DFT results

Experimentally, Ag2MoO4 (Fd-3m) has an optical gap of 3.38 eV (the highest of five samples, the lowest being 3.30 eV, at an unstated temperature, by diffuse reflectance, on a powder). At the HLE17 level, β-Ag2MoO4 shows a calculated energy gap of 3.24 eV.

According to HSE06+BSE, LiGaCl4 (space group I-4) (at p = 1 GPa) has a lowest direct exciton binding energy of 1.724 eV, a lowest dipole-allowed exciton energy of 4.585 eV and a n(589 nm) with excitonic effects of 1.810.

At the r²SCAN level, Pt2NiZn (space group I4/mmm) (moments aligned ferromagnetically) shows a V/N of 13.7 Å^3/atom.

Experimentally, Al2Cu (I4/mcm) has a formation enthalpy of -9.75 kcal/mol, or -0.141 eV/atom (298 K). According to MACE-MPA-0 (machine-learned potential), Al2Cu (space group I4_1/amd) has a formation energy from the elements of -0.11 eV atom⁻¹.

At the r2SCAN+SOC level, Mo2IrO6 (space group P-3m1) (remark: not the ground state) shows a net magnetization of 0.44 μB/atom.

According to PBEsol+U+SOC, MnS6F2 (space group C2/m) (ferromagnetic (110) planes stacked antiferromagnetically) has a net magnetization of 0.00 μB/atom.

At the PET-OMat-S (machine-learned potential) level, NbPt2Ni (space group I4/mmm) shows a V/N of 14.8 Å^3/atom.

According to r²SCAN, Ni6Ga2Al (space group C2/m) has a Ni-site bond length averaged over the 14 nearest neighbours of 2.633 Å.

According to r²SCAN, Ti4Mo3 (space group Cm) (+2% biaxial strain in (010), no Poisson relaxation) has a mean nearest-neighbour distance of 2.675 Å, a shortest Mo–neighbor distance in the first coordination shell of 2.598 Å and a longest Mo bond length in the first coordination shell of 3.444 Å.

At the PBEsol level, Ga3In3As4Sb2 (space group P3m1) shows a formation energy from the elements of -0.13 eV atom⁻¹.

At the PBEsol level, Y4PdAu2Zn (space group R-3m) (-1% axial strain in the [11-20] direction) shows a near-Fermi-level density of states (DOS, window half-width ≈ 0.2 eV) of 0.608 states/eV per atom, a strain energy of 0.593 meV/atom and a uniaxial stress σ (positive in tension) of -0.873 GPa.

At the r2SCAN+D3(BJ) level, HfO3 (space group Cmcm) (+0.5% biaxial strain in the (010) plane) shows a me* of 0.97 m_e.

Measurements on FePd3 (Pm-3m) find a formation enthalpy of -63.99 kJ/mol (high-temperature direct synthesis calorimetry). At the MACE-MPA-0 (machine-learned potential) level, L12 FePd3 shows a formation energy from the elements of -0.10 eV atom⁻¹.

At the PBEsol level, Rb2Sb2TeSe3 (space group P1) shows a K0 of 12 GPa.

At the PBEsol level, CrRu8 (space group I4/mmm) shows a K0 of 333 GPa.

In experiments on CH4N2O (P-421m) at ambient pressure, the optical gap is 6.18 eV (optical data). At the HISS level, urea (CH4N2O) (at p = 1 GPa) shows a calculated energy gap of 7.57 eV.